Simulation summary

* GeZr2O6 (space group Cm), on the lattice of HfZr2O6: CAM-B3LYP calculated direct gap E_g,dir 7.247 eV
* rock-salt calcium oxide (space group No. 225), under biaxial strain of +2% in the (110) plane: PBEsol0 calculated direct gap E_g,dir 6.334 eV, strain energy 8.561 meV atom⁻¹, avg. in-plane stress (+ = tension) 4.933 GPa; vs observed: unstrained CaO (NaCl type, Fm-3m): smallest direct gap = 6.88 eV (single crystal, 2 K, direct gap at X point)
* Ba2CdWO6 (space group I4/m), at 4 GPa: DFT-HSE06 calculated direct gap E_g,dir 4.928 eV
* trigonal Cd3BeMg2Te6 (space group No. 156): MN15 calculated direct gap E_g,dir 2.895 eV
* hexagonal lithium peroxide, under biaxial strain of +1.6% in the (10-10) plane: LAK calculated direct gap E_g,dir 2.892 eV; vs observed: unstrained LiO (P63/mmc): optical gap = 3.0 eV (powder, 295 K, UV/Vis diffuse reflectance)
* trigonal Sn2ZrS5Se (space group No. 156), under biaxial strain of +1.6% in the (0001) plane: LDA+SOC calculated direct gap E_g,dir 1.117 eV
* wurtzite BP (space group P63mc), +2% uniaxial strain along [11-20]: DFT-HSE06 calculated direct gap E_g,dir 3.392 eV; vs observed: BP (F-43m): smallest direct gap = 4.25 eV (film, photo- and electroreflectance)
* MgHg3ZnTe5 (space group R3m), at 1.5 GPa: HISS calculated direct gap E_g,dir 1.010 eV
* CsRbH2I4 (space group I422): DFT-HSE06 calculated direct gap E_g,dir 4.713 eV
* LiCdInSe3 (space group Cm), -1.2% biaxial strain in the (001) plane: DFT (LDA) calculated direct gap E_g,dir 1.023 eV
* BGaAl3As5 (space group Imm2): DFT-HSE06 calculated direct gap E_g,dir 1.553 eV
* monoclinic Mg3CaSe4 (space group No. 8): DFT-HSE06 calculated direct gap E_g,dir 3.506 eV
* tetragonal BeCN2 (space group No. 119), biaxially strained by +4.5% in the (001) plane, cell otherwise fixed: DD-r²SCANH calculated direct gap E_g,dir 6.645 eV
* cubic Zn2TiO4 (zinc orthotitanate) (space group No. 227), in the Zn2HfO4 lattice: RS-DDH calculated direct gap E_g,dir 5.271 eV; vs observed: unstrained Zn2TiO4 (cubic inverse spinel, Fd-3m): optical gap = 3.56 eV (direct Tauc plot, phase assigned within multiphase powder, diffuse reflectance Tauc plot)
* InAl2P3 (space group I-4m2), +2% uniaxial strain along [001]: DSH calculated direct gap E_g,dir 2.709 eV
* CaGa2Sb2O7 (space group R32): DFT-r2SCAN calculated direct gap E_g,dir 3.722 eV
* rhombohedral Bi2Ru3Ti2 (space group No. 160), in the Ti2Ru3Sb2 lattice: DD-PBE0 calculated direct gap E_g,dir 0.929 eV
* CdIn2O4 (space group P-42m): DFT-HSE06 calculated direct gap E_g,dir 2.169 eV
* B1 aluminum nitride, +0.8% axial strain in the [111] direction: PBE0 calculated direct gap E_g,dir 7.872 eV; vs observed: AlN (F-43m): smallest direct gap = 5.93 eV (film, spectroscopic ellipsometry)
* monoclinic ScBrI2 (space group No. 12), 1.5 GPa: HSE06+D3 calculated direct gap E_g,dir 2.167 eV
* tetragonal InTlSeCl6 (space group No. 82): DFT-HSE06 calculated direct gap E_g,dir 3.152 eV
* tetragonal ordered Cs1.5Rb0.5Te (space group No. 115), 0.5 GPa: DFT-HSE06 calculated direct gap E_g,dir 2.643 eV
* Al6PAs3Sb2 (space group P3m1): DFT-HSE06 calculated direct gap E_g,dir 1.160 eV
* monoclinic Zn4S2SeTe (space group No. 6), +0.8% axial strain in the [100] direction: WC calculated direct gap E_g,dir 0.777 eV
* GeS2 (space group I-42d), +2.4% biaxial strain in the (110) plane, other dimensions held: MGGAC calculated direct gap E_g,dir 3.677 eV
* rhombohedral ordered Cd0.5Hg0.5O (space group No. 166): DFT-HSE06 calculated direct gap E_g,dir 1.819 eV
* trigonal GaCsPH (space group No. 156): DFT (LDA) calculated direct gap E_g,dir 1.316 eV
* monoclinic NbCuO3 (space group No. 12): evGW0@r²SCAN calculated direct gap E_g,dir 2.692 eV; vs observed: smallest direct gap = 2.09 eV (powder, diffuse reflectance)
* Ga3PAs2 (space group P3m1): GAM calculated direct gap E_g,dir 0.537 eV
* rhombohedral TeO3 (tellurium trioxide) (space group No. 167), +3% [0001] uniaxial strain, lateral dimensions fixed: DFT-HSE06 calculated direct gap E_g,dir 2.534 eV
* BeHgS2 (space group Cm), -0.75% biaxial strain in the (001) plane: r²SCAN+D3(BJ)-ATM calculated direct gap E_g,dir 1.476 eV
* trigonal GaIn3Ag4O8 (space group No. 164): DFT-r2SCAN calculated direct gap E_g,dir 1.548 eV